Crystal  System  experimental value  Functional  V/N [Å^3/atom]
CsCl-type RuTi  P = 1.5 GPa  RuTi (Pm-3m) at ambient pressure: volume = 14.42 Å³/atom (diffraction)  DFT-PBEsol  14.0